MoSi2-type FeAl2 (I4/mmm): theory against experiment

Lattice constant a. Measurements give 3.031 Å (powder XRD). Calculations give 2.966 Å with r2SCAN meta-GGA and 2.971 Å with DFT (PBEsol).

Lattice constant c. In the lab it is 8.496 Å (powder XRD). Calculations give 8.472 Å with r2SCAN meta-GGA and 8.478 Å with DFT (PBEsol).